When Sn (α (gray tin), Fd-3m) is measured, the band gap is 0.0 eV (zero-gap). Sn (I4/mmm) was studied in RPBE+SOC, where its calculated band gap equals 0.00 eV. A sheet of BiSbSe3 was studied in revPBE+D3(BJ), where its calculated band gap equals 0.71 eV. Cs4Cl3Br (Pmmm) was studied in GW (G0W0@PBE), where its calculated band gap equals 7.20 eV. Within PBEsol, Sc<sub>2</sub>AlGa<sub>3</sub>N<sub>6</sub> (P2/m) is found to have a calculated band gap of 0.57 eV. HfSn<sub>2</sub>GeO<sub>8</sub> (Cm) was studied in LDA, where its calculated band gap equals 1.67 eV. In experiments on unstrained SnSe2 (P-3m1), the band gap is 1.02 eV. 1T-SnSe2 (P-3m1) (+2.25% uniaxial strain along [11-20]) was studied in GW (G0W0@PBE), where its calculated band gap equals 0.49 eV. Experimentally, Cd0.5Zn0.5S0.5Se0.5 (wurtzite, P63mc) has a band gap of 2.45 eV (film, 300 K, optical transmission). CdZnSSe (P3m1) (applied [0001]–[11-20] shear of +2.25%) was studied in PBE+D3(BJ), where its calculated band gap equals 0.72 eV. Within LDA, W<sub>4</sub>S<sub>7</sub>Se (P3m1) ((0001) biaxial strain, ε = +2.4%) is found to have a calculated band gap of 0.38 eV. Within PBEsol, ilmenite-type MnSnO<sub>3</sub> ((0001) biaxial strain, ε = -1.5%) (remark: doubtful: the gap is so narrow that the bands may be crossed or inverted) is found to have a calculated band gap of 0.02 eV. A 2D sheet of In<sub>4</sub>Ga<sub>2</sub>Se<sub>5</sub>S (in-plane strain: -0.75%, biaxial) was studied in PBE0@PBE, where its calculated band gap equals 3.33 eV. Within PBEsol+D3, In<sub>3</sub>AlAs<sub>2</sub>P<sub>2</sub> (Amm2) is found to have a calculated band gap of 0.32 eV. Within rev-vdW-DF2, HgAsNI<sub>2</sub> (Amm2) is found to have a calculated band gap of 1.05 eV. AlB<sub>2</sub>N<sub>2</sub>P (P-6m2) (under an applied pressure of 3 GPa) was studied in PBE0 (remark: doubtful: the run may have ended in a false, metastable or unconverged electronic or spin state), where its calculated band gap equals 0.46 eV. Within LAK, CrFeI4 (Cm) is found to have a calculated band gap of 0.00 eV. Within PBE, Pb5C3Ge2 (Imm2) is found to have a calculated band gap of 0.00 eV. TaVSe<sub>5</sub> (I4mm) (under an applied pressure of 4 GPa) was studied in r²SCAN, where its calculated band gap equals 0.00 eV.